Calculated properties

Crystal; Symmetry; System; experimental value; Functional; Remark; Result
Y2In3Al3; Pmmm; -; -; HSE06; -; wavenumber of the lowest-lying optical phonon at the Brillouin zone centre (negative if imaginary) 78.06 cm⁻¹
Sc2PBi; P63/mmc; at 1.5 GPa; -; r2SCAN+SOC; -; mean atomic volume 22.2 Å^3/atom
Mn1 Ta3; P4/mmm, no. 123; -; -; LDA (VWN); -; "DOS within ~0.2 eV of E_F 1.008 states/eV per atom; Fermi-surface average of v_F 4.493 10⁵ m/s"
I6 Na1 Rb1 Te1; P312, no. 149; -; -; PET-MAD-S 1.6 (machine-learned potential); doubtful: it relaxed to a cell whose proportions differ from the given one's by over 8%; ΔE_f -0.95 eV/atom
Ge1 Si2; P3m1, no. 156; +2.4% uniaxial strain along [0001]; -; PBEsol on HSE06 bands with spin–orbit coupling; -; "300 K hole mobility μ_p, avg. over crystal directions 2595 cm2/V·s; mean transverse hole mobility μ_h (⊥ loading axis, T = 300 K) 3506 cm2/V·s"
Au1 Cl1 I1 Rb1; R3m, no. 160; -; -; optPBE-vdW; doubtful: it relaxed to a cell whose proportions differ from the given one's by over 8%; theoretical direct gap E_g,dir 3.045 eV
Cs3 P1 S3; R3m, no. 160; -1.5% uniaxial strain along [1-100]; -; r2SCAN; -; total (electronic + ionic) dielectric constant 8.7
Bi2 Rh2 S1 Se1; P2_1, no. 4; -; -; r2SCAN+SOC; doubtful; conduction-band effective mass 0.45 m0
Al1 Cu2 Sc1 Se4; I-42m, no. 121; +1.5% biaxial strain in the (001) plane, other dimensions held; -; PBEsol; doubtful; "one-third of the trace of the high-frequency dielectric tensor 8.737; direction-averaged n(0) 2.956"
Al2BP3; Imm2; +1.5% biaxial strain in the (001) plane; -; MACE-MPA-0 (machine-learned potential); -; "total energy per atom referenced to zero strain 2.845 meV per atom; average in-plane stress (tensile positive) 1.708 GPa"
RuNiCuGa; F-43m; -; -; r2SCAN; -; "wavenumber of the lowest-lying optical phonon at the Brillouin zone centre (negative if imaginary) 185.4 cm⁻¹; electron-phonon coupling constant λ 0.294; mean free path of electrons at room temperature 5.797 nm"
Ge1 K1 Sb1; P6_3mc, no. 186; -; -; PBEsol; -; mean atomic volume 31.3 Å^3/atom
Br2 Nb1 Se2; C2/m, no. 12; -; a = 6.662, b = 11.677, c = 7.083 Å (293 K, X-ray diffraction, on the paper's own axes); HSE06+D3; -; "mass per unit volume 5.224 g/cm³; mean nearest-neighbour (NN) spacing 2.522 Å; unit-cell parameter a 6.638 Å; unit-cell parameter b 11.62 Å; c-axis length 7.303 Å; cell angle beta (conventional cell) 112.0 °"
BaPt3Ga4; P4/mmm; -; -; PBEsol; -; "mass per unit volume 10.69 g/cm³; mean nearest-neighbour (NN) spacing 2.648 Å; unit-cell parameter a 4.331 Å; c-axis length 8.289 Å; mean distance between the barium site and the 16 closest atoms 3.433 Å"
monoclinic Y2O3; C2/m, no. 12; -; Y2O3 (Ia-3): volume = 15.07 Å³/atom (298 K, diffraction); r2SCAN; -; mean atomic volume 13.8 Å^3/atom
Ge2 Rh1; Fm-3m, no. 225; -; -; OFR2; -; mean atomic volume 16.9 Å^3/atom
In4 S3 Se1; Cm, no. 8; -; -; rVV10; -; mean atomic volume 28.4 Å^3/atom
Ge2 Ta1; P6_222, no. 180; at 20 GPa; Ge2 Ta1 (P6222) at ambient pressure: volume = 15.79 Å³/atom (diffraction); r2SCAN; -; mean atomic volume 14.5 Å^3/atom
Al3 P1 Sb2; Imm2, no. 44; +3% biaxial strain in the (001) plane; -; HSE06; -; theoretical bandgap energy 1.44 eV
Br4 Cs1 Cu2 Li1; I222, no. 23; -1% uniaxial strain along [100]; -; r2SCAN; -; "wavenumber of the lowest-lying optical phonon at the Brillouin zone centre (negative if imaginary) 12.67 cm⁻¹; one-third of the trace of the high-frequency dielectric tensor 3.019; direction-averaged n(0) 1.738"
Br6 Sn1 Zr1; R-3, no. 148; -; -; HSE06; -; wavenumber of the lowest-lying optical phonon at the Brillouin zone centre (negative if imaginary) 10.14 cm⁻¹
Ge2 Si1 Ti3 Zr3; P-62m, no. 189; -; -; PBEsol; without LO-TO splitting; top zone-centre optical mode 437 cm⁻¹
Ti1 Zn2 Zr1; P4/mmm, no. 123; -; -; HSE06; -; wavenumber of the lowest-lying optical phonon at the Brillouin zone centre (negative if imaginary) 153.0 cm⁻¹
C1 N2 Nb3; Amm2, no. 38; -; -; PBEsol; -; ΔE_f -0.97 eV/atom